According to CAM-B3LYP, rock-salt CaO (at p = 8 GPa) has a volume of 13 Å³ per atom. In experiments on CaO (Fm-3m) at ambient pressure, the volume is 13.92 Å³/atom (298 K, diffraction).